First-principles data

Compound; Space group; Case; measured; Theory; Remark; Result
Mn2BaSbP(103) surface; I4mm; -; -; r²SCAN; -; γ_surf 0.59 J/m²
K2Mn7Fe4O22H2(001) surface; C2/m; another cut; -; r²SCAN+U; may be polar; γ_surf 0.97 J/m²
CoRhBi3; Cmmm; (010) surface; -; LDA; -; workfunction 4.25 eV
strontium zinc phosphide Sr5ZnP4; Pmmn; no spin; -; r²SCAN; -; V/N 28.0 Å^3/atom
Li2Mn2GeO5; Imm2; -; -; HSE06; -; calculated smallest direct band-gap energy E_g,dir 1.59 eV
magnesium aluminum selenide MgAl2Se4; Pm; -; -; diffusion Monte Carlo on cohesion (with LDA's fixed nodes, against r²SCAN+rVV10); -; ΔE_coh (DMC − DFT) -0.16 eV per atom
nickel manganese titanium nitride NiMnTi2N4; P21/m; -; -; r²SCAN; -; "mass per unit volume 5.11 g/cm³; formation energy ΔE_cp relative to the most competing phases 75 meV/atom; atomization energy per atom 5.62 eV per atom; total DOS at the Fermi energy 0.19 per eV per atom"
CoPd2Pt intermetallic; P-6m2; -; -; r²SCAN; -; total magnetic moment per atom 0.76 Bohr magnetons per atom
Mg2SiO4 (magnesium orthosilicate); I-4; -; Mg2SiO4 (Pnma): shear modulus = 81.6 GPa (300 K), Young's modulus = 198 GPa (296 K, from the bulk modulus and Poisson's ratio measured by Chung); r²SCAN; -; "shear modulus of elasticity 43 GPa; elastic modulus (E) 113 GPa"
Fe5Cu2Ag2NaSe10; I-4; -; -; r²SCAN; -; "largest atom-resolved magnetic moment 3.47 μB; spontaneous magnetization 0.00 T; lowest energy among non-FM spin configurations, referenced to FM -408 meV per magnetic atom"
Cr2CoGa intermetallic; P2/m; -; -; r²SCAN; -; formation enthalpy -0.07 eV per atom
Ag2CoGe2Te5; Pca21; -; -; r²SCAN+rVV10; -; "mass per unit volume 7.14 g/cm³; formation energy ΔE_cp relative to the most competing phases 52 meV/atom; atomization energy per atom 3.25 eV per atom; total DOS at the Fermi energy 0.08 per eV per atom"